DFT results

Calculations on a (110) film of Ca3Ga4Si2 (about 8 Å thick (on the ordered crystal's own axes), with Y for the outermost Ca) with GGA-PBEsol yield a density of states within about 0.2 eV of the Fermi level of 0.369 states/eV per atom.

With optB88-vdW, we obtain for CaMg4Pd2 [P42/mnm] a density of states within about 0.4 eV of the Fermi level of 0.413 states/eV per atom.

Calculations on a sheet of gamma′-GaSe [R-3m] (3 layers) with r2SCAN+D3(BJ) yield an ionization energy of 5.50 eV. Measurements on GaSe (phase not stated) find an ionisation energy of 5.4 eV.

With r2SCAN+rVV10, we obtain for TiNi₆Ga [P4/mmm, No. 123] a volume of 11.1 Å³/atom.

Calculations on a La atom occupying a Sr lattice site (La_Sr) in SrZnF₅ [C2/c, No. 15] (1 in 4) with GGA-PBEsol (remark: doubtful: the average over energy may be far from the value at the Fermi level itself, and can even change the other way) yield a density of states within about 0.4 eV of the Fermi level of 0.617 states/eV per atom.

With GGA-PBEsol, we obtain for V₅W₃Sn [Imm2, No. 44] a volume of 14.7 Å³/atom.

Calculations on ordered In₀.₅Ga₀.₅Se [C2/m, No. 12] with PBEsol+D3 yield a mean electron effective mass of 0.10 m_e.

Calculations on the (110) surface of Co2GaAl [Fm-3m] (4.0 Å film) with GGA-PBEsol yield a net magnetic moment of 0.34 μB/atom.

Calculations on Cs₂Fe₄Sb₃P [Amm2, No. 38] with TM yield a density of states within about 0.4 eV of the Fermi level of 0.679 states/eV per atom, a spin polarisation near the Fermi level of -35.39 % and a largest spin moment on one atom of 1.183 μB.

With DFT-LDA, we obtain for ZrS₃ [P2₁/m, No. 11] a formation energy of -1.54 eV/atom. In experiments on it, the formation enthalpy is -619.8 kJ/mol (powder, assessed value from Chemical Thermodynamics of Zirconium).

With r2SCAN+SOC, we obtain for the (112̄0) facet of AuAgCuIn [P3m1, No. 156] (6.0 Å film) a work function of 4.49 eV.

Calculations on a Hf atom occupying a Ti lattice site (Hf_Ti) in TiRhCuSn [F4̄3m, No. 216] (1 in 8) with HSE yield a calculated widest gap near the Fermi level of 0.261 eV and a calculated gap between filled and empty levels of 0.261 eV.

Calculations on a neutral Al-on-Ni antisite (Al_Ni) (next to 3 Al, 3 Ni and 6 Pt) in Pt₄Ni₃Al₂ [C2/m, No. 12] (36-atom cell, from the pure elements) with HSE (remark: doubtful: it includes the strain energy of another functional's geometry) yield a formation energy of -2.10 eV.

Calculations on tetragonal Ru₂Si₃ with r²SCAN yield a density of 6.911 g/cm³, a mean distance to the nearest neighbour of 2.328 Å, a lattice constant a of 5.573 Å, a lattice constant c of 8.863 Å and a mean distance from Si to its 2 nearest neighbours of 2.346 Å. When it is measured, the density is 6.83 g/cm³ (tetragonal) and a = 5.52 Å (tetragonal).

With rev-vdW-DF2, we obtain for the (110) surface of Ir2Ni [Immm] (13.0 Å film) a work function of 5.67 eV.

Calculations on the neutral Si vacancy (V_Si) in BaCuSi [P4/nmm, No. 129] (24-atom cell) with r2SCAN+SOC yield a density of states within about 0.4 eV of the Fermi level of 0.523 states/eV per atom.

With BEEF-vdW, we obtain for Ba₂NiTe₄O₁₀Cl₂ [P1̄, No. 2] a calculated widest gap near the Fermi level of 1.316 eV and a calculated gap between filled and empty levels of 1.316 eV.

Calculations on a Li atom occupying a Zn lattice site (Li_Zn) (next to 2 Pd and 10 Zn) in PdZn₈ [I4/mmm, No. 139] (1 in 24) with HSE (remark: doubtful: it includes the strain energy of another functional's geometry) yield a substitution energy of -0.72 eV.

With r2SCAN+rVV10, we obtain for CaTlI₃ [P2₁/m, No. 11] a lattice constant a of 9.198 Å, a lattice constant b of 4.588 Å, a lattice constant c of 9.749 Å, a density of 5.078 g/cm³, a mean distance to the nearest neighbour of 3.147 Å and a β of the conventional cell of 96.39 °.

Calculations on a neutral Pt-on-Ag antisite (Pt_Ag) in Pt₃Ag [C2/m, No. 12] (36-atom cell, Ag-rich) with MACE-MPA-0 (machine-learned potential) yield a formation energy of 0.28 eV.

Calculations on LiTl₂TiCl₆ [P3̄m1, No. 164] with GGA-PBEsol yield a net magnetic moment of 0.10 μB/atom.

Calculations on the neutral In vacancy (V_In) in Sc₃CoIn₂ [P4/mmm, No. 123] (24-atom cell) with r²SCAN yield a mean outward shift of the defect site's first shell of neighbours of -0.058 Å and a largest shift of a host atom of 0.156 Å.

With SCAN, we obtain for the neutral Ge vacancy (V_Ge) (site 4 of 5) in SnGe₅ [P6₃mc, No. 186] (48-atom cell, Ge-rich) (remark: doubtful: it includes the strain energy of another functional's geometry) a formation energy of 1.33 eV.

With r2SCAN+rVV10, we obtain for the neutral Te vacancy (V_Te) (site 4 of 4) in TaMo₂Se₂Te₄ [P3m1, No. 156] (36-atom cell) a mean outward shift of the defect site's first shell of neighbours of -0.089 Å and a largest shift of a host atom of 0.111 Å.